First-principles data

When unstrained BN (F-43m) is measured, the volume is 5.91 Å³/atom (diffraction). PBE predicts that cubic boron nitride in F-43m ((111) biaxial strain, ε = +3%) has a V/N of 6.3 Å³/atom. MACE-MPA-0+D3(BJ) (machine-learned potential) gives InAl2As3 in C222 a V/N of 24.5 Å³/atom. As measured, unstrained Ni3Fe (Pm-3m) has a volume of 11.14 Å³/atom (diffraction). PET-OMat-S (machine-learned potential) predicts that rhombohedral Ni3Fe in R-3m ((11-20) biaxial strain, ε = +1%) has a V/N of 11.1 Å³/atom. MACE-MPA-0 (machine-learned potential) predicts that Ca2HfSnO6 in P4/mmm has a V/N of 13.6 Å³/atom. PBE predicts that rhombohedral MnFe2Ge in R-3m ((0001) biaxial strain, ε = +3%) (remark: doubtful) has a V/N of 12.1 Å³/atom. Experimentally, CoSi2 (Fm-3m) at ambient pressure has a volume of 12.87 Å³/atom (diffraction). SevenNet-l3i5 (machine-learned potential) predicts that tetragonal cobalt disilicide in I4/mmm (P = 4 GPa) has a V/N of 11.2 Å³/atom. AM05 gives CdHfO3 in Pnma a V/N of 12.3 Å³/atom. rigid-ion Morse (force field) gives orthorhombic ordered Ge0.5Si0.5O2 in Cmmm (+1% [010] uniaxial strain) a V/N of 8.9 Å³/atom.